When GaAlSb2 [Pm] is calculated with CHGNet 0.3.0 (machine-learned potential), the average volume per atom is 29.8 Å3/atom.
We ran DFT-PBEsol on fluorite-type strontium fluoride (biaxially strained by +2.4% in the (110) plane) and found that its average volume per atom is 16.4 Å3/atom. In the lab, unstrained SrF2 (Fm-3m) shows a volume of 15.54 Å³/atom (diffraction).